Simulation summary

crystal; space group; case; method; remark; average volume per atom [Å³ per atom]; expt.
Ge₂Ta₂W; No. 127; +1.5% biaxial strain in the (001) plane; r2SCAN meta-GGA; -; 16; -
C10H6Cl2N2S2; P-1; -; rVV10; -; 12; volume 12.72 Å³/atom (153 K, diffraction)
Mn₈PdRu₃; No. 123; -; r2SCAN meta-GGA; doubtful: it relaxed to a cell whose proportions differ from the given one's by over 8%; 14; -
Al₂Fe₃Si; No. 164; -; DFT (PBEsol); -; 11; -
Cd₂Pb₃Se₅; No. 166; -; r2SCAN meta-GGA; -; 27; -
ordered In₀.₆Al₀.₄Sb₀.₆As₀.₄; No. 8; -; r2SCAN meta-GGA; -; 30; -
ordered GaTa₀.₂₅Nb₀.₇₅O₄; No. 5; -1.2% uniaxial strain along [001]; PET-OMat-S+D3(BJ) (machine-learned potential); -; 11; -
Cu₅Pt₃; No. 65; -; DFT (PBEsol); -; 13; -
AgAu₃Sn₃; No. 8; -; DFT (PBEsol); -; 22; -
infinite-layer CuO₂Sr; -; at 8 GPa; HSE06 hybrid DFT; -; 12; -
AgCuPd₄; No. 12; -; r2SCAN meta-GGA; -; 15; -
platinum difluoride (PtF₂); No. 205; -; BEEF-vdW; -; 14; -
BeHg₃STe₃; No. 25; -; DFT (PBEsol); -; 28; -
IrNi₃; No. 71; -; MACE-MPA-0 (machine-learned potential); -; 12; -
GeSbSe; No. 12; -; r²SCAN+D3(BJ); -; 28; -
ordered Hg₀.₅Mg₀.₅Te; No. 156; -; DFT (PBEsol); -; 34; -
Mg₂STe₆Zn₅; No. 8; -; HSE06 hybrid DFT; -; 29; -
ordered InAlAs₀.₅P₂.₅; No. 119; -; r2SCAN meta-GGA; -; 23; -
N-niobium(V) oxide; -; -1.5% biaxial strain in the (100) plane; r²SCAN+rVV10; -; 14; unstrained Nb2O5 (C2/c): volume 11.91 Å³/atom (diffraction)
O₄SnZr; No. 113; -; DFT (PBEsol); -; 13; -
ordered Ge₀.₅Si₃.₅C; No. 44; at 1.5 GPa; SevenNet-0 (machine-learned potential); -; 15; -
AsGa₃N₂; No. 119; -; DFT-LDA; -; 14; -
LiIn3P2Te2; P-4m2; -; DFT (PBEsol); -; 29; -
Fe₇RhSi₄V₄; No. 215; -; DFT (PBEsol); -; 11; -
NbO₈Ti₂V; No. 47; -; r2SCAN meta-GGA; -; 11; -
MnNi₃Pt₂; No. 47; -; PET-OMat-S (machine-learned potential); -; 13; -
AuGa₄Pt₃; No. 123; -; PET-OMAD-S (machine-learned potential); doubtful: it relaxed to a cell whose proportions differ from the given one's by over 8%; 15; -
Nb3AlN2; P63/mmc; -2% biaxial strain in the (0001) plane; DFT (PBEsol); -; 13; -
AgBr₃ClGa; No. 1; -; PET-OMAD-S (machine-learned potential); -; 31; -
ordered PbZnSe₀.₅Te₁.₅; No. 115; at 3 GPa; r2SCAN meta-GGA; -; 32; -
BaNiCl6; R-3m; -; PET-OMAD-S (machine-learned potential); -; 23; -
KCdCl2Br; P4/mmm; -; r2SCAN meta-GGA; -; 30; -